Computed values

| Crystal | Space group | lab value | Method | Result |
|---|---|---|---|---|
| Al5NP3As | Cm, No. 8 | - | GFN1-xTB (tight binding) | G_VRH 35.85 GPa; VRH Young's modulus 92.04 GPa |
| AlGaP2 | P4/mmm, No. 123 | - | SevenNet-l3i5 (machine-learned potential) | G_VRH 43.94 GPa; VRH Young's modulus 114.0 GPa; c11 149.0 GPa; c12 86.42 GPa; c13 44.29 GPa; c33 193.0 GPa |
| BaAlSiH | P3m1, No. 156 | - | vdW-DF-cx | G_VRH 40.79 GPa; VRH Young's modulus 96.77 GPa; c11 132.8 GPa; c12 31.21 GPa; c13 25.16 GPa |
| NbPdSi2 | Pmma, No. 51 | - | PET-OMat-S (machine-learned potential) | G_VRH 55.54 GPa; VRH Young's modulus 146.3 GPa; Voigt-Reuss-Hill Poisson ratio ν_VRH 0.317; longitudinal wave velocity of the polycrystalline aggregate 5.473 km s⁻¹; transverse sound velocity vt of the polycrystalline aggregate 2.830 km s⁻¹; Debye temperature from elastic wave velocities 380.0 K |
| 3C-gallium phosphide | - | shear modulus = 55.3 GPa (isotropic average of measured elastic constants), Young's modulus = 140 GPa, C11 = 143.9 GPa (zinc blende), C12 = 62 GPa (cubic), C44 = 70.3 GPa (298 K) | DFT-PBEsol | G_VRH 53.21 GPa; VRH Young's modulus 132.0 GPa; c11 134.4 GPa; c12 59.62 GPa; c44 67.39 GPa |
| Mn2CrCo | Pmm2, No. 25 | - | PET-OMat-S (machine-learned potential) | G_VRH 99.39 GPa; VRH Young's modulus 260.3 GPa; Voigt-Reuss-Hill Poisson ratio ν_VRH 0.310; longitudinal wave velocity of the polycrystalline aggregate 6.503 km s⁻¹; transverse sound velocity vt of the polycrystalline aggregate 3.415 km s⁻¹; Debye temperature from elastic wave velocities 515.1 K |
| Mg4SSe2Te | Amm2, No. 38 | - | PET-OMAD-S (machine-learned potential) | G_VRH 11.81 GPa; VRH Young's modulus 32.49 GPa; Voigt-Reuss-Hill Poisson ratio ν_VRH 0.376; longitudinal wave velocity of the polycrystalline aggregate 4.301 km s⁻¹; transverse sound velocity vt of the polycrystalline aggregate 1.919 km s⁻¹; Debye temperature from elastic wave velocities 215.2 K |
| NaLiTi4O8 | F-43m | - | MACE-MPA-0 (machine-learned potential) | G_VRH 44.78 GPa; VRH Young's modulus 120.6 GPa; c11 170.2 GPa; c12 110.6 GPa; c44 58.86 GPa |
| Ba3ZrNb2O9 | P4/mmm | - | SevenNet-l3i5 (machine-learned potential) | G_VRH 76.67 GPa; VRH Young's modulus 197.2 GPa; Voigt-Reuss-Hill Poisson ratio ν_VRH 0.286; longitudinal wave velocity of the polycrystalline aggregate 6.390 km s⁻¹; transverse sound velocity vt of the polycrystalline aggregate 3.496 km s⁻¹; Debye temperature from elastic wave velocities 473.8 K |
| Ga2TeSe | R3m, No. 160 | - | PET-OMAD-S+D3(BJ) (machine-learned potential) | G_VRH 22.69 GPa; VRH Young's modulus 56.57 GPa; c11 86.01 GPa; c12 25.44 GPa; c13 16.18 GPa; c33 56.63 GPa |
| InGaN2 | P3m1, No. 156 | - | PET-OMAD-S (machine-learned potential) | G_VRH 66.52 GPa; VRH Young's modulus 173.9 GPa; c11 240.0 GPa; c12 108.9 GPa; c13 89.33 GPa; c33 299.7 GPa |
| W3Zr2N5 | R-3m | - | MACE-MPA-0 (machine-learned potential) | G_VRH 50.21 GPa; VRH Young's modulus 140.2 GPa; c11 350.8 GPa; c12 270.2 GPa; c13 159.1 GPa; c33 249.0 GPa |
| Y3Sc2AlN6 | P3m1, No. 156 | - | PET-OMAD-S (machine-learned potential) | G_VRH 120.2 GPa; VRH Young's modulus 296.3 GPa; c11 344.2 GPa; c12 119.5 GPa; c13 88.30 GPa; c33 378.8 GPa |
| Mg3ZnO4 | Pm-3m, No. 221 | - | RPBE | G_VRH 105.4 GPa; VRH Young's modulus 254.2 GPa; structural energy difference relative to the Cmmm form -0.95 meV per atom |
| AlB2P2As | I-4m2, No. 119 | - | PET-OMAD-S (machine-learned potential) | G_VRH 72.51 GPa; VRH Young's modulus 181.2 GPa; c11 222.7 GPa; c12 44.49 GPa; c13 81.83 GPa; c33 230.7 GPa |
| Ga3As2Sb | P3m1, No. 156 | - | DFT (r2SCAN) | G_VRH 40.55 GPa; VRH Young's modulus 100.3 GPa; c11 122.7 GPa; c12 37.07 GPa; c13 29.84 GPa; c33 134.7 GPa |